Simulation summary

- CuPt-ordered Ga0.5Al0.5As, ε_[0001] = +0.75%, uniaxial: PBE average volume per atom 23.8 A^3/atom
- zinc-blende BP (space group F-43m), -1% uniaxial strain along [110]: CHGNet 0.3.0 (machine-learned potential) average volume per atom 11.7 A^3/atom; vs lab value: unstrained BP (F-43m): volume = 11.68 Å³/atom (diffraction)
- orthorhombic C2MoNb (space group #25): SCAN average volume per atom 11.0 A^3/atom
- trigonal N3V2Zr (space group #164): RPBE density of electronic states g(E) within roughly 0.2 eV on either side of the Fermi level 0.685 states/eV per atom